Simulation summary

InAl5N3As3 in Cm, #8; HSE06 hybrid DFT; calculated maximum gap around the Fermi energy 0.423 eV; calculated energy gap between occupied and unoccupied states 0.423 eV
Sn4Ge4S3Se5 in Pm, Sb substituting for Se (site 4 of 5), 1 in 10; HSE06 hybrid DFT; calculated maximum gap around the Fermi energy 0.801 eV; calculated energy gap between occupied and unoccupied states 0.000 eV
wurtzite magnesium telluride in P63mc, #186; DFT-LDA; calculated maximum gap around the Fermi energy 2.115 eV; calculated energy gap between occupied and unoccupied states 2.115 eV; vs experiment: band gap 3.49 eV (β, wurtzite, direct)
MgCu2SnSe4 in I-42m, neutral Mg-on-Cu antisite, 32-atom cell; r2SCAN meta-GGA; calculated maximum gap around the Fermi energy 0.366 eV; calculated energy gap between occupied and unoccupied states 0.000 eV
Cu2GaAlS4 in I-42m; HSE06 hybrid DFT; calculated maximum gap around the Fermi energy 2.207 eV; calculated energy gap between occupied and unoccupied states 2.207 eV
Ga4N3P in Pmn21, neutral N vacancy (site 2 of 2), 32-atom cell; r2SCAN+rVV10 (remark: doubtful: the moment doesn't fit the electron count, so bands are partly filled on this k-mesh); calculated maximum gap around the Fermi energy 1.075 eV; calculated energy gap between occupied and unoccupied states 0.000 eV
Ag6SiSO8 in I41/amd, #141, substitutional Zn impurity at the Ag site (4-fold site), 1 out of 12; HSE06 hybrid DFT; calculated maximum gap around the Fermi energy 0.836 eV; calculated energy gap between occupied and unoccupied states 0.000 eV
ferrous pyrophosphate in C2/m, #12; HSE06 hybrid DFT (remark: doubtful: the cells may differ in a second way, such as a distortion that only some of them made, so their differences needn't come from the stated change); calculated maximum gap around the Fermi energy 3.717 eV; calculated energy gap between occupied and unoccupied states 3.717 eV
chalcopyrite AgGaS2 in I-42d; DD-r2SCANH; calculated maximum gap around the Fermi energy 2.606 eV; calculated energy gap between occupied and unoccupied states 2.606 eV; vs experiment: band gap 2.62 eV (298 K)
Ba3InS4Cl in I4/mcm, neutral Ba vacancy (10-fold site), 36-atom cell; RS-DDH (remark: doubtful: the k-mesh, or the interpolation on it, may be too coarse); calculated maximum gap around the Fermi energy 3.494 eV
Cd6HgS5Se2 in R3m, #160; HSE06 hybrid DFT; calculated maximum gap around the Fermi energy 0.997 eV; calculated energy gap between occupied and unoccupied states 0.997 eV
Ga4Al4N7P in Cm, neutral P-on-Ga antisite (site 3 of 4), 32-atom cell; r2SCAN+D4; calculated maximum gap around the Fermi energy 0.376 eV; calculated energy gap between occupied and unoccupied states 0.376 eV
Ba3SiO5 in I4/mcm, Ag substituting for Si, 1 in 4; HSE06 hybrid DFT; calculated maximum gap around the Fermi energy 2.724 eV; calculated energy gap between occupied and unoccupied states 0.000 eV; net spin magnetisation per cell 1 Bohr magnetons; maximum site-projected spin moment 0.338 Bohr magnetons
strontium orthostannate in P42/ncm, #138; HISS; calculated maximum gap around the Fermi energy 5.624 eV; calculated energy gap between occupied and unoccupied states 5.624 eV; vs experiment: Sr2SnO4 (Cmce): optical gap 4.6 eV (roughly, at an unstated temperature, by optical absorption)
Zn2In3AlO8 in R-3m; vdW-DF3-opt1; calculated maximum gap around the Fermi energy 1.653 eV; calculated energy gap between occupied and unoccupied states 1.653 eV
Cu2HgBr3I in Cm, #8, neutral Br vacancy (site 2 of 2), periodic cell with 35 atoms; HSE06 hybrid DFT; calculated maximum gap around the Fermi energy 1.377 eV; calculated energy gap between occupied and unoccupied states 0.297 eV; net spin magnetisation per cell 1 Bohr magnetons; maximum site-projected spin moment 0.175 Bohr magnetons